Simulation summary

Calculations on hexagonal YSi2 with revTPSS yield an enthalpy of formation of -0.66 eV atom⁻¹.
With r2SCAN+rVV10, we obtain for BaGa4Se7 in Pc an enthalpy of formation of -1.03 eV atom⁻¹.
With r2SCAN+rVV10, we obtain for marcasite CrSb2 an enthalpy of formation of -0.09 eV atom⁻¹.
With PBE0, we obtain for BaHo2CuO5 in Pnma an enthalpy of formation of -2.88 eV atom⁻¹.
With DFT-HSE06, we obtain for BaTi5O11 in P21/c an enthalpy of formation of -3.23 eV atom⁻¹.
With r2SCANh, we obtain for cubic InP in F-43m an enthalpy of formation of -0.41 eV atom⁻¹. When it is measured, the formation enthalpy is -88.7 kJ/mol (298 K).
With r2SCANh, we obtain for rock-salt PbSe in Fm-3m an enthalpy of formation of -0.68 eV atom⁻¹. In the lab, it shows a formation enthalpy of -99.26 kJ/mol (powder, oxide-melt solution calorimetry).
With HSE06+D3, we obtain for aeschynite-type CaTa2O6 an enthalpy of formation of -3.13 eV atom⁻¹.
With HSEsol, we obtain for LiGaO2 in Pna21 an enthalpy of formation of -2.17 eV atom⁻¹.
Calculations on NaYbS2 in R-3m with PBE0 yield an enthalpy of formation of -1.86 eV atom⁻¹.
Calculations on jeppeite (K2Ti6O13) with revTPSS yield an enthalpy of formation of -2.96 eV atom⁻¹.
With vdW-DF3-opt2, we obtain for Ni2HfGa in Fm-3m an enthalpy of formation of -0.57 eV atom⁻¹.